Simulation summary

Ti<sub>2</sub>WAl<sub>5</sub> (space group P4/mmm)
functional: PET-OMAD-S (machine-learned potential)
average volume per atom: 15.4 Å3/atom

fluorite-type PtAl2 (space group Fm-3m)
functional: PET-OMAD-S (machine-learned potential)
average volume per atom: 17.1 Å3/atom
lab value: volume 17.20 Å³/atom (diffraction)

Li<sub>2</sub>AuIn (space group F-43m)
functional: PET-OMAD-S (machine-learned potential)
average volume per atom: 16.7 Å3/atom
lab value: volume 16.90 Å³/atom (diffraction)

γ-lithium metaborate, biaxial ε<sub>∥</sub> = +1.5%, (001) plane
functional: PET-OMAD-S (machine-learned potential)
average volume per atom: 7.3 Å3/atom
lab value: unstrained LiBO2 (P21/c): volume 9.26 Å³/atom (diffraction)

Ca3NSb (space group Pm-3m), -1% biaxial strain in the (111) plane
functional: PBE+D4
average volume per atom: 22.4 Å3/atom
lab value: unstrained Ca3NSb (Pm-3m): volume 22.87 Å³/atom (diffraction)

wurtzite aluminum nitride (space group P6<sub>3</sub>mc), +2.4% axial strain in the [1-100] direction
functional: r²SCAN
average volume per atom: 10.5 Å3/atom
lab value: unstrained AlN (P63mc): volume 10.43 Å³/atom (diffraction)

zincblende zinc selenide, biaxial ε<sub>∥</sub> = +0.75%, (001) plane
functional: AM05
average volume per atom: 23.3 Å3/atom
lab value: unstrained ZnSe (F-43m): volume 22.76 Å³/atom (diffraction)

Na<sub>2</sub>PtH<sub>4</sub> (space group I4/mmm), biaxial ε<sub>∥</sub> = -1%, (001) plane
functional: PET-OMAD-S (machine-learned potential)
average volume per atom: 12.6 Å3/atom
lab value: unstrained Na2PtH4 (I4/mmm): volume 13.49 Å³/atom (diffraction)

platinum (space group Fm-3m)
functional: r²SCAN+rVV10
average volume per atom: 15.2 Å3/atom
lab value: volume 15.09 Å³/atom (diffraction)

rock-salt RbH (space group Fm-3m)
functional: PET-OMAD-S (machine-learned potential)
average volume per atom: 26.1 Å3/atom
lab value: volume 27.35 Å³/atom (298 K, diffraction)

Hf<sub>2</sub>Ge (space group I4/mcm), biaxial ε<sub>∥</sub> = +2.4%, (001) plane
functional: BLYP
average volume per atom: 20.9 Å3/atom

AuIn2 (space group Fm-3m), +0.5% uniaxial strain along [001]
functional: GGA-PBEsol
average volume per atom: 23.4 Å3/atom
lab value: unstrained AuIn2 (Fm-3m): volume 22.91 Å³/atom (diffraction)

NiAl<sub>5</sub> (space group P4/mmm)
functional: r²SCAN
average volume per atom: 14.5 Å3/atom

B2 ScAg
functional: PET-MAD-S 1.6 (machine-learned potential)
average volume per atom: 20.0 Å3/atom
lab value: volume 19.86 Å³/atom (diffraction)

zincblende indium phosphide (space group F-43m)
functional: LDA+SOC
average volume per atom: 24.8 Å3/atom
lab value: volume 25.41 Å³/atom (diffraction)

NbMo (space group P2<sub>1</sub>/m)
functional: GGA-PBEsol
average volume per atom: 16.3 Å3/atom

CaTl<sub>3</sub> (space group Pm-3m)
functional: PET-OMAD-S (machine-learned potential)
average volume per atom: 27.0 Å3/atom
lab value: volume 27.54 Å³/atom (diffraction)

B2 TiRu (space group Pm-3m)
functional: GGA-PBEsol
average volume per atom: 14.1 Å3/atom
lab value: volume 14.42 Å³/atom (diffraction)

Ag<sub>2</sub>BrCl (space group P4/mmm)
functional: GGA-PBEsol
average volume per atom: 21.6 Å3/atom

zincblende aluminum arsenide, +0.8% axial strain in the [001] direction
functional: PET-OMAD-S (machine-learned potential)
average volume per atom: 23.0 Å3/atom
lab value: unstrained AlAs (F-43m): volume 22.67 Å³/atom (diffraction)

SrCP2 (space group R-3m)
functional: GGA-PBEsol
average volume per atom: 29.8 Å3/atom

PtCuAl3 (space group P3m1)
functional: EAM (force field)
remark: doubtful: it relaxed to a cell whose proportions differ from the given one's by over 8%
average volume per atom: 15.8 Å3/atom

ScNi (space group Pm-3m)
functional: DFT-LDA
average volume per atom: 14.6 Å3/atom
lab value: volume 15.94 Å³/atom (diffraction)

2H-silicon carbide (space group P6<sub>3</sub>mc)
functional: PET-MAD-S 1.6 (machine-learned potential)
average volume per atom: 10.4 Å3/atom
lab value: volume 10.34 Å³/atom (diffraction)

rutile-type magnesium hydride
functional: PET-MAD-S 1.6 (machine-learned potential)
average volume per atom: 10.0 Å3/atom
lab value: volume 10.27 Å³/atom (diffraction)

AlB2-type MgB2 (space group P6/mmm), -2.4% biaxial strain in the (11-20) plane
functional: GGA-PBEsol
average volume per atom: 9.1 Å3/atom
lab value: unstrained MgB2 (P6/mmm): volume 9.68 Å³/atom (diffraction)

indium(I) chloride (space group Fm-3m)
functional: r²SCAN
average volume per atom: 32.5 Å3/atom
lab value: InCl (P213): volume 29.56 Å³/atom (diffraction)

Na2IBr (space group P4/mmm)
functional: DFT-LDA
average volume per atom: 27.6 Å3/atom

NiAs-type cobalt arsenide
functional: MACE-MPA-0 (machine-learned potential)
average volume per atom: 13.9 Å3/atom
lab value: CoAs (Cmcm): volume 13.43 Å³/atom (diffraction)

TiNbRu<sub>2</sub> (space group P4/mmm)
functional: GGA-PBEsol
average volume per atom: 14.7 Å3/atom

AuZn2 (space group Fm-3m)
functional: PET-OMat-S (machine-learned potential)
average volume per atom: 19.1 Å3/atom

Ba<sub>2</sub>NCl (space group R-3m)
functional: GGA-PBEsol
average volume per atom: 27.0 Å3/atom